Simulation summary

Nb2SnC MAX phase (P6_3/mmc)
functional: r²SCAN+D3
bulk modulus K: 178 GPa
lab value: bulk modulus = 180 GPa (MAX phase)

B1 PbS
functional: HSEsol
ΔE_f: -0.56 eV/atom
lab value: formation enthalpy = -24 kcal/mol (galena, 298 K)

vacancy-ordered double perovskite Cs2TeBr6
functional: r²SCAN+rVV10
ΔE_f: -1.25 eV/atom

B1 RbBr
functional: HSE06+D3
zone-centre transverse optical phonon frequency: 96.4 cm^-1
lab value: zone-centre TO phonon = 2.64 THz (NaCl type, infrared absorption)

portlandite (Ca(OH)2)
functional: LAK
bulk modulus K: 44 GPa
lab value: bulk modulus = 31.6 GPa (single crystal, Brillouin scattering)

green phase BaHo2CuO5
functional: revPBE
remark: 4f moments left out
spin magnetic moment of Cu: 0.54 μ_B

In(OH)3 (R-3), using the r²SCAN-relaxed structure
functional: r²SCANh
calculated band-gap energy: 4.43 eV
lab value: In(OH)3 (Im-3): band gap = 5.15 eV

alpha-Mg3Sb2
functional: HSEsol
V/N: 25.6 A^3/atom
lab value: volume = 26.18 Å³/atom (diffraction)

W5B21 (P6_3/m)
functional: HSEsol
ΔE_f: -0.24 eV/atom

V5Ge3 (I4/mcm)
functional: HSEsol
V/N: 13.7 A^3/atom
lab value: V5Ge3 (P63/mcm): volume = 14.23 Å³/atom (diffraction)

L12 ZrRh3
functional: r²SCAN0
ΔE_f: -0.95 eV/atom

L12 Pd3Sn (Pm-3m)
functional: HSE06+D3
V/N: 15.2 A^3/atom
lab value: volume = 15.71 Å³/atom (diffraction)